First-principles data

crystal & symmetry & functional & remark & computed least direct gap [eV] & expt. \\
\hline
BaCeO3 & R-3 & r2SCAN meta-GGA & - & 2.64 & BaCeO3 (Pnma): band gap = 4.1 eV (optical absorption) \\
NaErO2 & R-3m & HSE06 hybrid DFT & 4f levels left out & 6.05 & - \\